Calculated properties

TaRhCo4 (F-43m, No. 216) was studied in HSE06 (remark: doubtful: the run may have ended in a false, metastable or unconverged electronic or spin state; without LO-TO splitting), where its highest-frequency Γ mode without LO–TO splitting equals 364 cm⁻¹.
RbNaZnO2 (I4mm, No. 107) was studied in r²SCAN, where its atomic volume equals 19.7 Å³/atom.
Within evGW0@r2SCAN, Ge2Te5 (C2/m, No. 12) is found to have a calculated band gap of 0.34 eV.
Within r2SCAN-L, W2Ru3PtNi2 (Fmmm, No. 69) (remark: doubtful: it includes the strain energy of another functional's geometry) is found to have a ΔH_mix relative to WRu2Ni (P4/mmm) and WPt2Ni (P4/mmm) of -22.77 meV per atom.
ZrTi2AgIn2 (I4/mmm, No. 139) was studied in GGA-PBEsol, where its elastic tensor component C33 equals 155.9 GPa, its elastic tensor component C44 equals 81.95 GPa, its ν_H equals 0.305, its isotropic aggregate V_P equals 4.806 km/s, its polycrystalline shear wave velocity equals 2.547 km/s and its Debye temperature derived from elastic moduli equals 319.4 K.
InGaAl2P3As (Cm) was studied in r²SCAN, where its highest Γ-point phonon frequency of the simulation cell equals 419.5 cm⁻¹ and its ΔH_mix relative to In2Al2P3As (Fmm2) and Ga2Al2P3As (Fmm2) equals -0.630 meV per atom.
kawazulite (Te2Bi2Se) was studied in r2SCAN+D3(BJ) (remark: without LO-TO splitting), where its highest-frequency Γ mode without LO–TO splitting equals 156 cm⁻¹. As measured, Te2Bi2Se (R-3m) has a highest zone-centre phonon of 155 cm⁻¹ (at 10 K, by Raman scattering, on a single crystal).
Rb2ThPbSeS3 (Pm) was studied in r²SCAN, where its D_calc equals 5.220 g/cm3, its average nearest-neighbour interatomic distance equals 2.973 Å, its a equals 7.502 Å, its b-axis length equals 4.326 Å, its unit cell dimension c equals 8.087 Å and its cell angle beta (conventional cell) equals 107.8 deg.
Within G0W0+BSE, Cs2PbSeSO8 (R3m) is found to have a binding energy E_bind of the lowest momentum-direct exciton of 1.404 eV, an energy of the first bright exciton of 5.782 eV and a real part of the complex refractive index at 589 nm with excitonic effects of 1.796.
Within r²SCAN, GaAl5P3Sb3 (Pmm2, No. 25) is found to have a bulk elastic modulus of 70 GPa.
4H-zinc(II) sulfide ([11-20] axis strained uniaxially by +1%) was studied in PET-MAD-S 1.6 (machine-learned potential), where its E_strain equals 0.499 meV per atom and its applied uniaxial stress (σ > 0 for tension) equals 0.864 GPa.
LuCuO2 (P63/mmc) (-1.5% biaxial strain in the (10-10) plane) was studied in GGA-PBEsol, where its E_strain equals 5.917 meV per atom and its average in-plane normal stress (+ tensile, − compressive) equals -4.488 GPa.
Au2Cd3 (P-3m1, No. 164) was studied in HSE06, where its mean density of states in a window of roughly ±0.2 eV centred on E_F equals 0.304 states/eV per atom.
Within GGA-PBEsol, CaY2AlO (P4/mmm, No. 123) is found to have an elastic tensor component C33 of 140.3 GPa, an elastic tensor component C44 of 57.83 GPa, a direction-averaged ω_p of 3.089 eV, a ħω_p,ab of 3.308 eV, a c-axis unscreened plasma energy of 2.596 eV and a direction-averaged ρλ of 22.99 10⁻¹⁶ Ω m².
Mo2IrCu (Fmmm, No. 69) was studied in r2SCAN+SOC, where its atomic volume equals 14.2 Å³/atom.
Within r2SCAN+D3(BJ), β-vanadia ([100] axis strained uniaxially by +1.2%) is found to have a calculated band gap of 1.82 eV. In the lab, unstrained V2O5 (Pmmn) shows a band gap of 2.4 eV.
BaSrZn2O4 (Pmn21, No. 31) was studied in GGA-PBEsol, where its static dielectric constant equals 17.2.
HfPtZn2 (F-43m, No. 216) was studied in GGA-PBEsol, where its wavenumber of the lowest-lying optical phonon at the Brillouin zone centre (negative if imaginary) equals 111.2 cm⁻¹.
Mg4HgS2Se3 (R3m) was studied in r2SCAN+rVV10, where its electron effective mass equals 0.18 m0.
Within PBEsol+D3(BJ), ZnSnAs2 (R3m) is found to have a mean density of states in a window of roughly ±0.2 eV centred on E_F of 0.062 states/eV per atom.
Within GGA-PBEsol, ScHf2N2 (Immm) (on the lattice of ScTi2N2) is found to have a mean density of states in a window of roughly ±0.2 eV centred on E_F of 0.505 states/eV per atom, a direction-averaged ω_p of 4.454 eV and a direction-averaged ρλ of 12.41 10⁻¹⁶ Ω m².
MgCd3HgS5 (R3m, No. 160) was studied in r²SCAN, where its formation enthalpy equals -0.87 eV/atom.
TiTa3Nb2C6 (P3m1, No. 156) was studied in r²SCAN, where its room-temperature resistivity equals 24.3 micro-ohm cm.
Ruddlesden-Popper K3Zn2F7 (ε_biax = +0.8% in the (100) plane) was studied in r²SCAN (remark: without LO-TO splitting), where its highest-frequency Γ mode without LO–TO splitting equals 437 cm⁻¹.
Within SevenNet-0 (machine-learned potential), SrLaBiS (R3m, No. 160) (remark: without LO-TO splitting) is found to have a highest-frequency Γ mode without LO–TO splitting of 156 cm⁻¹.
Within r²SCAN, Pd2AuZn3 (P4/mmm, No. 123) (at 2.5 GPa) is found to have an a of 2.935 Å, a unit cell dimension c of 9.948 Å, a D_calc of 11.74 g/cm3, an average nearest-neighbour interatomic distance of 2.638 Å, a shortest bond length from Au to its first coordination sphere of 2.732 Å and a longest Au bond length in the first coordination shell of 2.935 Å.
Within HISS, WCo2Cu (I4/mmm) (remark: doubtful: a missing or small moment may come from starting with too little spin, or none; without LO-TO splitting) is found to have a highest-frequency Γ mode without LO–TO splitting of 289 cm⁻¹.
Within GGA-PBEsol, Ti2Si5C7 (R3m) is found to have an atomic volume of 11.0 Å³/atom.
Ti3NiRh2 (P4/mmm, No. 123) was studied in PET-OMat-S (machine-learned potential) (remark: without LO-TO splitting), where its highest-frequency Γ mode without LO–TO splitting equals 258 cm⁻¹.
CdBiSbF8 (Cm, No. 8) was studied in r2SCAN+D3(BJ) (remark: doubtful; without LO-TO splitting), where its highest-frequency Γ mode without LO–TO splitting equals 547 cm⁻¹.
Within LC-ωPBE, RhScBr6 (C2, No. 5) is found to have a calculated min. direct gap of 8.324 eV.
Within MACE-MPA-0 (machine-learned potential), Ni2Pt2Al (C2/m, No. 12) is found to have an atomic volume of 13.4 Å³/atom.